Computed values

Q: What does vdW-DF-cx give for a (010) slab of zinc tungsten oxide (ZnWO₄) (space group P2/c, #13) (5.8 Å thick film)?
A: The ionization energy is 7.39 eV.

Task: estimate the PBE result for a 2D form of hafnium(IV) selenide (HfSe₂) (space group P6₃/mmc, #194) (4L).
Answer: ionization energy 5.74 eV

Q: What does PBE give for Ga₂AlPAs₂(010) surface (space group Imm2, #44) (6.0 Å thick film)?
A: The ionization energy is 5.38 eV.

Q: What does HSE06@PBE give for ordered Ga₀.₅Al₀.₅N(112̄0) surface (space group P3m1, #156) (4.8 Å thick film)?
A: The ionization energy is 6.31 eV.

Q: What does PBEsol+D3(BJ) give for the (11-20) surface of ZnHgTe2 (space group R3m) (9.0 Å film)?
A: The ionization energy is 5.14 eV.

Task: estimate the PBE result for In₂SbBi(112̄0) surface (space group R3m, #160) (7.2 Å thick film).
Answer: ionization energy 4.38 eV

Task: estimate the PBE+D3(BJ) result for a (110) slab of sinoite (disilicon dinitride oxide) (9.3 Å thick film).
Answer: ionization energy 6.45 eV

Q: What does PBEsol give for Ga₂NAs(112̄0) surface (space group R3m, #160) (5.4 Å thick film)?
A: The ionization energy is 4.95 eV.

Task: estimate the rev-vdW-DF2 result for the (11-20) surface of SnSi2Ge3 (space group P3m1) (8.1 Å film, hydrogen-capped).
Answer: ionization energy 4.67 eV

Task: estimate the HSE06@PBE result for the (101) surface of TlGaTe2 (space group I4/mcm) (7.9 Å film).
Answer: ionization energy 5.00 eV

Task: estimate the LDA result for a film with its surfaces parallel to the (112̄0) planes of zinc(II) selenide (ZnSe) (thickness t ≈ 8 Å).
Answer: ionization energy 6.21 eV

Q: What does r2SCAN give for the (010) surface of Na3In2CoO6 (space group C2/m) (9.4 Å film)?
A: The ionization energy is 4.09 eV.

Q: What does PBEsol give for ZnSiAsBi(112̄0) surface (space group R3m, #160) (4.2 Å thick film)?
A: The ionization energy is 4.94 eV.

Q: What does PBEsol give for chalcopyrite cadmium tin diarsenide(110) surface (8.6 Å thick film)?
A: The ionization energy is 4.94 eV.

Task: estimate the r2SCAN result for zinc-blende Si₀.₅Ge₀.₅(110) surface (space group F4̄3m, #216) (slab thickness 9.9 Å, H-passivated).
Answer: ionization energy 4.67 eV

Q: What does PBE give for GaBAs₂(112̄0) surface (space group R3m, #160) (11.2 Å thick film)?
A: The ionization energy is 4.71 eV.

Q: What does PBE give for a (112̄0) slab of greenockite (cadmium(II) sulfide) (4.2 Å thick film)?
A: The ionization energy is 6.16 eV.
Experimentally, CdS (P63mc) has an ionisation energy of 7.26 eV (photoemission).

Q: What does PBE give for Ga₃PAs₂(100) surface (space group Imm2, #44) (5.9 Å thick film)?
A: The ionization energy is 5.05 eV.

Q: What does SCAN give for Cs₆O₂ICl(112̄0) surface (space group P6̄m2, #187) (12.2 Å thick film)?
A: The ionization energy is 2.13 eV.

Task: estimate the r2SCAN+D3(BJ) result for zinc-blende aluminium nitride(110) surface (14.0 Å thick film).
Answer: ionization energy 5.85 eV
When AlN (P63mc) is measured, the ionisation energy is 9.5 eV (air-exposed epitaxial film, unchanged after sputter and anneal, synchrotron ARUPS).

Q: What does r2SCAN give for a (110) slab of sodium nitrite (NaNO₂) (space group Imm2, #44) (6.1 Å thick film)?
A: The ionization energy is 6.07 eV.

Task: estimate the PBE result for MgCd₄S₄Te(100) surface (space group I4̄m2, #119) (8.6 Å thick film).
Answer: ionization energy 5.27 eV

Q: What does PBE+D3(BJ) give for a sheet of β-GaSe (space group P63/mmc) (1 layer)?
A: The ionization energy is 5.86 eV.
In experiments on GaSe (phase not stated), the ionisation energy is 5.4 eV.

Task: estimate the HSE06 result for wurtzite mercuric telluride(101̄0) surface (8.0 Å thick film).
Answer: ionization energy 5.28 eV
In experiments on HgTe (F-43m), the ionisation energy is 5.5 eV (photoelectric threshold).